DFT results

Mg2SeTe (P-4m2) / PBEsol on HSE06 bands + SOC / directionally averaged electron mobility at 300 K 288.4 cm2/V·s / 300 K electron mobility parallel to the basal plane 279.3 cm2/V·s / electron mobility μ_e in the c direction at 300 K 306.6 cm2/V·s / hole mobility at 300 K averaged over x, y and z 42.92 cm2/V·s / μ_h in the basal plane at 300 K 53.35 cm2/V·s / hole drift mobility μ_p (∥ c, T = 300 K) 22.06 cm2/V·s
orthorhombic NiGe, -0.8% biaxial strain parallel to (010) / DFT-r2SCAN / lattice constant a 5.241 angstrom / lattice constant b 3.499 angstrom / cell length c 5.764 angstrom / mass per unit volume 8.254 g cm⁻³ / average nearest-neighbour interatomic distance 2.319 angstrom / shortest Ge–neighbor distance in the first coordination shell 2.319 angstrom; vs measured: NiGe (Pnma): a = 5.4, b = 3.45, c = 5.85 Å (powder, X-ray diffraction, on the paper's own axes)
RhKTe2 (P-3m1) / DFT-PBEsol / elastic tensor component C13 26.63 GPa / elastic tensor component C33 59.96 GPa / elastic tensor component C44 22.13 GPa / VRH Poisson's ratio 0.266 / v_L (polycrystal) 3.658 km/s / polycrystalline transverse sound velocity 2.064 km/s
AlRb2H5 (P4/mmm) / DFT-r2SCAN (remark: without LO-TO splitting) / highest phonon wavenumber at q = 0 (without LO–TO splitting) 1507 cm^-1
HgCd2Mg2Te5 (R3m), -2.4% biaxial strain parallel to (0001) / DFT-HSE06 / lattice constant a 4.508 angstrom / cell length c 57.44 angstrom / mass per unit volume 5.480 g cm⁻³ / average nearest-neighbour interatomic distance 2.791 angstrom / shortest Cd–neighbor distance in the first coordination shell 2.803 angstrom / maximum first-shell bond length around cadmium 2.835 angstrom
AlBN2 (R3m), at 6 GPa / DFT-HSE06 / computed E_g (direct) 5.206 eV
Hf2SrBa3SeS7 (P1) / DFT-PBEsol / Voigt–Reuss–Hill shear modulus 11.37 GPa / Hill-averaged Young's modulus 30.31 GPa / maximum phonon frequency at Γ (simulation cell) 378.5 cm^-1 / enthalpy of mixing ΔH_mix from the C2 end members Ba3SrHf2S8 and Ba3SrHf2Se8 8.508 meV/atom / VRH Poisson's ratio 0.332 / v_L (polycrystal) 3.119 km/s
Fr4CuBr3 (Cmmm) / vdW-DF2 / mean atomic volume 54.4 A^3/atom